Computed values

ScIr4In4 in I-4m2 was studied in r²SCAN, where its density equals 12.94 g/cm³, its energy above competing phases equals 14 meV/atom, its cohesive energy equals 5.14 eV/atom and its states at Fermi level equals 0.24 per eV per atom. HgSb$_{2}$S$_{4}$ in C2/m was studied in r2SCAN+rVV10, where its exfoliation energy equals 20.1 meV/Å² and its exfoliation energy without the dispersion term equals 8.2 meV/Å². Ge:Ga (N_Ga = 10^20.47 cm⁻³, T$_{growth}$ = 900 °C) was studied in VASP (PBEsol with hybrid band edges) (remark: in holes, at the solubility limit), where its log10 of the doping limit per cm³ equals 20.67. Within r²SCAN, Al$_{3}$CuTi in P4/mmm is found to have a magnetic moment of 0.0 μB/atom. Within an optimally tuned hybrid with spin-orbit coupling, CdSb2O6 in P-31m is found to have a computed band gap of 4.3 eV. When it is measured, the band gap is 3.48 eV (powder, diffuse reflectance). NV⁻ in (0, 0, +1)%-strained diamond with a back-site Si impurity and ¹³C and ²⁹Si isotope fractions of 0.53% and 10% respectively was studied in r2SCAN broken-symmetry total energies, where its zero-spin state above the triplet equals 0.25 eV. a Tl$_{2}$La$_{5}$(101) slab in I4/mmm was studied in GGA-PBE, where its surface energy equals 0.8 J/m2. Within r²SCAN, AcRhGe in P4/nmm is found to have a magnetic moment of 0.0 μB/atom. The (100) surface of Th3Si2 in P4/mbm was studied in GGA-PBE, where its surface energy equals 1.5 J/m2. Cu-doped ZnTe (10^16.7 cm⁻³) grown at 925 °C with an anion share of 0.79 was studied in HSE (33% exact exchange) defect energies in mass action (remark: an upper limit), where its log10 of the compensating charge per cm³ equals 12. Within our DFT code (r2SCAN), Nb-doped MoS$_{2}$ (10^19.5 cm⁻³) grown at 1100 °C with an anion share of 0.7 (remark: an upper limit) is found to have a log10 of the compensating charge per cm³ of 12. Within RPBE, the (103) surface of ThCu2Si2 in I4/mmm (remark: on (103), nearest to Si) is found to have a barrier to splitting gaseous N2 in RPBE of 0.85 eV, a barrier to splitting adsorbed N2 in RPBE of 1.02 eV and a transition-state energy for splitting N2 in RPBE of 0.85 eV.